First-principles data

rhombohedral BeGeSb2 [R3m, #160] was studied in LDA, where its atomic volume equals 24 Å^3/atom.
In experiments on La2CuO4 (Cmce) at ambient pressure, the volume is 13.58 Å³/atom (diffraction). Within GGA-PBE, T′-lanthanum cuprate [I4/mmm, #139] (at 2 GPa) is found to have an atomic volume of 14 Å^3/atom.
Within PET-OMAD-S (machine-learned potential), orthorhombic ZrMoS4 [Cmmm, #65] (at 2 GPa) is found to have an atomic volume of 20 Å^3/atom.
MgZn2O3 [Cm] was studied in rigid-ion Morse (force field), where its atomic volume equals 12 Å^3/atom.
rhombohedral InBPAs [R3m, #160] (at 7.5 GPa) was studied in PBE+D3(BJ), where its atomic volume equals 16 Å^3/atom.
In experiments on unstrained Si3N4 (P63/m), the volume is 10.39 Å³/atom (150 K, diffraction). Within GGA-PBE, willemite-II silicon nitride [I-43d, #220] (-3% uniaxial strain along [001]) is found to have an atomic volume of 10 Å^3/atom.
Within GGA-PBEsol, D03-ordered triiron aluminide (at 2.5 GPa) is found to have an atomic volume of 11 Å^3/atom.
Within optB86b-vdW, WOS [Cmmm] is found to have an atomic volume of 14 Å^3/atom.
Within GGA-PBEsol, ScSn2TaO6 [Amm2] is found to have an atomic volume of 14 Å^3/atom.
tetragonal Mo2W2GeSi7 [P4mm, #99] (-1.2% biaxial strain in the (001) plane) was studied in r²SCAN, where its atomic volume equals 13 Å^3/atom.
In experiments on ZrCl4 (P2/c), the volume is 27.82 Å³/atom (diffraction). Within PET-MAD-S 1.6+D3(BJ) (machine-learned potential), ZrCl4 [P2/c] is found to have an atomic volume of 27 Å^3/atom.
monoclinic Sn3HfO8 [C2/m, #12] was studied in GGA-PBEsol, where its atomic volume equals 12 Å^3/atom.